Calculated properties

According to PBEsol, Cl substituting for Te (next to 3 Ti) in a sheet of TiPtSe2Te2 (1 in 8) (remark: doubtful) has an electron work function of 5.09 eV.
At the PBEsol level, a (11-20)-oriented surface of N2RuZr (R-3m, no. 166) (5.0 Å thick film) shows an electron work function of 3.92 eV.
At the PBE level, a (101)-oriented surface of L10 iron platinum (8.7 Å thick film) shows an electron work function of 4.91 eV.
At the PBE level, a sheet of TaNbSe2Te2 (remark: doubtful) shows an electron work function of 5.09 eV.
According to PBE, a (111)-oriented surface of AuCu3-type Bi3La (5.8 Å thick film) has an electron work function of 3.79 eV.
At the r2SCAN level, a (10-11)-oriented surface of Au2La (P6/mmm, no. 191) (10.8 Å thick film) shows an electron work function of 3.22 eV.
At the LDA level, a sheet of NbSSe3W (Cm, no. 8) (thickness of 2 layers) shows an electron work function of 5.80 eV.
According to WC, a (110)-oriented surface of antifluorite magnesium silicide (6.7 Å thick film) has an electron work function of 4.15 eV.
At the PBEsol level, a (010)-oriented surface of Al6CoNiRu4 (Cmmm, no. 65) (12.4 Å thick film) shows an electron work function of 4.87 eV.
According to PBEsol, the Te_Se defect in a sheet of NbSSe (1/12 substitution) (remark: doubtful) has an electron work function of 5.58 eV.
According to PBE+D3(BJ), a sheet of 4Hb-TaSe2 (P63/mmc) (2 layers) (remark: doubtful) has an electron work function of 5.39 eV.
According to BLYP, a (001)-oriented surface of AlW2 (Fmmm, no. 69) (13.1 Å thick film) has an electron work function of 4.80 eV.
According to r2SCAN, the (100) surface of CaPd2As2 (I4/mmm) (8.6 Å film) has an electron work function of 4.14 eV.
At the PBE level, a (111)-oriented surface of vacancy-ordered double perovskite cesium hexachloromolybdate(IV) (12.2 Å thick film) shows an electron work function of 5.00 eV.
At the PBEsol level, the (010) surface of NiSi (Pmmn) (11.4 Å film) shows an electron work function of 4.99 eV. In the lab, NiSi (Pnma) shows a work function of 4.7 eV.
According to LDA, a sheet of H3MnSn (Cmcm, no. 63) (1 monolayer) has an electron work function of 4.39 eV.
According to optB88-vdW, the (11-20) surface of HfNiSi4 (R-3m) (7.3 Å film) has an electron work function of 4.52 eV.
At the LDA level, a (101)-oriented surface of cupric oxide (P4_2/mmc, no. 131) (5.0 Å thick film) shows an electron work function of 5.86 eV. Experiment gives CuO (C2/c) a work function of 5.34 eV (photoelectric threshold of semiconductor, surface possibly not fully clean).
At the PBE level, a (10-10) film of TaNbN2 (about 10 Å thick) shows an electron work function of 4.16 eV.
At the optB88-vdW level, the (110) surface of ZnSnSb2 (I-42d) (6.7 Å film) shows an electron work function of 4.66 eV.
At the PBE level, a (110)-oriented surface of CoNiPt2 (Pmmm, no. 47) (6.4 Å thick film) shows an electron work function of 5.23 eV.
According to PBEsol, a (010)-oriented surface of AlBNP (Cm, no. 8) (4.6 Å thick film) has an electron work function of 4.38 eV.
According to PBEsol, a (100)-oriented surface of CGeSi2 (Pmn2_1, no. 31) (4.9 Å thick film) has an electron work function of 5.02 eV.
According to r2SCAN, a (100)-oriented surface of NbPSe (Immm, no. 71) (3.4 Å thick film) has an electron work function of 4.29 eV.
At the LDA level, a (100)-oriented surface of sodium zinc antimonide (P4/nmm, no. 129) (11.0 Å thick film) shows an electron work function of 3.84 eV.
According to PBE+rVV10L, a sheet of WReSe4 (Cm) (1 layer) has an electron work function of 4.35 eV.
At the PBEsol level, a (0001)-oriented surface of Pt2Sn3 (P6_3/mmc, no. 194) (6.5 Å thick film) shows an electron work function of 3.93 eV.
According to PBE, a (110)-oriented surface of CHf2N (P4/mmm, no. 123) (4.6 Å thick film) has an electron work function of 2.43 eV.
According to optB88-vdW, a (11-20) film of LaLu (roughly 11 Å in thickness, outermost La sites occupied by Sc) has an electron work function of 2.59 eV.
According to r2SCAN+rVV10, a sheet of indium(III) telluride (R-3m, no. 166) (thickness of 2 layers) has an electron work function of 5.38 eV.
At the r2SCAN level, a (0001)-oriented surface of corundum-type titanium(III) oxide (4.7 Å thick film) shows an electron work function of 3.17 eV. As measured, Ti2O3 (R-3c) has a work function of 3.9 eV (single crystal, (10-12) face, UHV cleaved).
According to r2SCAN+rVV10, a (100)-oriented surface of FeLaSi (P4/nmm, no. 129) (10.1 Å thick film) has an electron work function of 3.24 eV. Experimentally, FeLaSi (P4/nmm) has a work function of 3.2 eV (powder).